{"compound": "lithium peroxide (LiO)", "space_group": "C2/m, #12", "system": "-2.4% uniaxial strain parallel to [010]", "method": "DFT (r2SCAN)", "unit cell dimension a [Å]": 5.680, "unit-cell edge length b [Å]": 3.393, "unit-cell parameter c [Å]": 3.877, "ρ_calc [g/cm³]": 2.203, "average nearest-neighbor distance ⟨dNN⟩ [Å]": 1.721, "d_min(O–first shell) [Å]": 1.514, "measured": "unstrained LiO (hexagonal, P63/mmc): density = 2.31 g/cm³ (298 K)"}
{"compound": "RbYIn₂F₆", "space_group": "R3, #146", "method": "PET-OMat-S (machine-learned potential)", "lowest ω_opt(Γ) (< 0 if imaginary) [cm-1]": 37.22}
{"compound": "GaB₂P₃", "space_group": "P3m1, #156", "system": "(0001) biaxial strain, ε = +1.6%", "method": "DFT (r2SCAN)", "volume [Å3/atom]": 14.7}
{"compound": "Hf2Ti2CN3", "space_group": "P3m1", "method": "DFT-PBEsol", "lowest ω_opt(Γ) (< 0 if imaginary) [cm-1]": 94.07, "phonon-limited basal-plane resistivity at room temperature [micro-ohm cm]": 39.69, "phonon resistivity ρph parallel to c at room temperature [micro-ohm cm]": 15.25, "λep": 0.493, "electron mean free path (EMFP) at room temperature [nm]": 5.822}
{"compound": "Ta₄Ni₃", "space_group": "P6/mmm, #191", "method": "PBEsol+DMFT", "calculated electronic band gap [eV]": 0.00}
{"compound": "Ru2AlSi2", "space_group": "P-3m1", "method": "MACE-MPA-0 (machine-learned potential)", "remark": "doubtful: the cell is unstable against strain in DFT", "C11 [GPa]": 260.2, "C12 [GPa]": 108.8, "C13 [GPa]": 139.4, "C33 [GPa]": 379.1, "C44 [GPa]": -24.34}
{"compound": "TiPtRu₂", "space_group": "P4/mmm, #123", "method": "DFT-PBEsol", "bulk modulus B [GPa]": 278}
{"compound": "YMgLa2", "space_group": "Fm-3m", "method": "DFT-PBEsol", "lowest ω_opt(Γ) (< 0 if imaginary) [cm-1]": 87.67}
{"compound": "CdZnS₂", "space_group": "P4̄m2, #115", "system": "under 0.5 GPa", "method": "MS2", "calculated electronic band gap [eV]": 1.77}
{"compound": "Mo₃Co₃Al₂", "space_group": "R32, #155", "system": "under 4 GPa", "method": "DFT (r2SCAN)", "D(E) averaged from about 0.2 eV below to about 0.2 eV above EF [states/eV per atom]": 0.833}
{"compound": "MgCuO2", "space_group": "Cmme", "system": "-3% uniaxial strain along [010]", "method": "hybrid DFT (HSE06)", "D(E) averaged from about 0.2 eV below to about 0.2 eV above EF [states/eV per atom]": 0.124, "E_strain [meV per atom]": 7.843, "uniaxial normal stress (compression negative) [GPa]": -9.468}
{"compound": "ZnAu2Al", "space_group": "P4/mmm", "method": "DFT (r2SCAN)", "ρ_calc [g/cm³]": 12.76, "average nearest-neighbor distance ⟨dNN⟩ [Å]": 2.740, "unit cell dimension a [Å]": 4.428, "unit-cell parameter c [Å]": 3.228, "mean distance d_avg of the 8 nearest atoms from the Zn site [Å]": 2.740}
{"compound": "ZnAsS₃", "space_group": "C2/m, #12", "system": "in the unit cell of ZnPS₃", "method": "sX-LDA", "calculated electronic band gap [eV]": 2.30}
{"compound": "LaRh₂In₂B", "space_group": "P4/mmm, #123", "system": "in the unit cell of LaCo₂In₂B", "method": "SOGGA", "D(E) averaged from about 0.2 eV below to about 0.2 eV above EF [states/eV per atom]": 0.725}
{"compound": "Cu2GaAlO4", "space_group": "P-3m1", "system": "at 12 GPa", "method": "DFT (r2SCAN)", "remark": "without LO-TO splitting", "highest-frequency Γ mode without LO–TO splitting [cm-1]": 853}
{"compound": "Ag₃AlGa₂O₆", "space_group": "C2/m, #12", "method": "HISS", "calculated minimum direct energy gap [eV]": 3.347}
{"compound": "Y₂AuZnSi₂", "space_group": "P6̄m2, #187", "method": "hybrid DFT (HSE06)", "volume [Å3/atom]": 20.3}
{"compound": "LuVN2", "space_group": "P63/mmc", "method": "DFT (r2SCAN)", "volume [Å3/atom]": 10.6}
{"compound": "InGa5AlAs7", "space_group": "R3m", "method": "PET-MAD-S 1.6 (machine-learned potential)", "bulk modulus B [GPa]": 62}
{"compound": "Mn₂Cd₂SSe₃", "space_group": "R3m, #160", "method": "DFT-PBEsol", "remark": "not the ground state", "ΔEf [eV atom⁻¹]": -0.37}
{"compound": "SC16 gallium arsenide", "system": "uniaxial [001] strain of +3%, laterally clamped", "method": "GFN1-xTB (tight binding)", "remark": "without LO-TO splitting", "highest-frequency Γ mode without LO–TO splitting [cm-1]": 224, "measured": "unstrained GaAs (F-43m): highest zone-centre phonon = 268.2 cm⁻¹ (far-infrared ellipsometry)"}
{"compound": "ZrIn2Ga", "space_group": "I4/mmm", "method": "DFT (r2SCAN)", "room-temperature resistivity [micro-ohm cm]": 11.4}
{"compound": "Rb₂PdCdHgCl₈", "space_group": "Cm, #8", "method": "optB86b-vdW", "remark": "doubtful: it includes the strain energy of another functional's geometry", "ΔEf [eV atom⁻¹]": -1.30}
{"compound": "Ti₄Cr", "space_group": "I4/m, #87", "system": "(001) biaxial strain, ε = +3%", "method": "HSE12s", "calculated electronic band gap [eV]": 0.00}